Compound; Space group; System; Method; Remark; Result; measured
chalcopyrite CuGaS2; I-42d; +1.5% uniaxial deformation along [100]; DFT (r2SCAN); -; "reciprocal of the direction-averaged inverse hole effective mass 0.465 mₑ; E_strained − E_unstrained 0.796 meV/atom; longitudinal stress in uniaxial tension (+) or compression (−) 1.018 GPa"; unstrained CuGaS2 (I-42d): hole mass = 0.69 m_e (single crystal, Hall-effect analysis)
CaLi; Pm-3m; -; hybrid DFT (HSE06); -; "average DOS within approximately ±0.2 eV of the Fermi level 0.730 states/eV per atom; mean Fermi velocity ⟨v_F⟩ 6.965 10⁵ m/s; modulus of rigidity (Hill average) 9.18 GPa; isotropic Young's modulus in the Voigt–Reuss–Hill (VRH) scheme 23.18 GPa; C11 25.95 GPa; C12 11.39 GPa"; -
LiMgPdSn; P4222; -; DFT (r2SCAN); -; "average DOS within approximately ±0.4 eV of the Fermi level 0.272 states/eV per atom; energy relative to the ordered F-43m structure 76.93 meV/atom"; -
O8SbTi3Zn2; R-3m; under biaxial strain of +1% in the (10-10) plane; HSE12+SOC; -; calculated band gap 0.00 eV; -
Ir2LuTi2; I4/mmm; -; GAM; doubtful: it includes the strain energy of another functional's geometry; formation energy per atom -0.32 eV atom⁻¹; -
Al2NbNi4Sc; P-6m2; -; DFT (PBEsol); -; minimum optical phonon frequency ω_min at the Γ point (imaginary modes negative) 115.2 1/cm; -
CrRuTi2; Fm-3m; -; DFT (r2SCAN); -; "mass density 7.056 g cm⁻³; average nearest-neighbor distance 2.669 angstrom; lattice parameter along the a axis 6.164 angstrom; mean bond length between the Ti site and its 8 nearest neighbours 2.669 angstrom"; -
Cu2Te; Cmcm; -; rVV10; -; bulk modulus B_0 29 GPa; -